{"compound": "L12 AlCu₃", "space_group": "Pm3̄m, no. 221", "method": "DFT-HSE06", "minimum optical phonon frequency ω_min at the Γ point (imaginary modes negative) [cm^-1]": 154.8}
{"compound": "tin(II) telluride", "space_group": "P3m1, no. 156", "method": "DFT-HSE06", "density of states N(E) averaged over approximately E_F ± 0.2 eV [states/eV per atom]": 0.073}
{"compound": "TiP-type zirconium monoarsenide", "method": "rev-vdW-DF2", "average volume per atom [Å³ per atom]": 20.4, "measured": "volume 20.16 Å³/atom (diffraction)"}
{"compound": "TaZnAl2", "space_group": "P4/mmm", "method": "DFT-r2SCAN", "average volume per atom [Å³ per atom]": 15.2}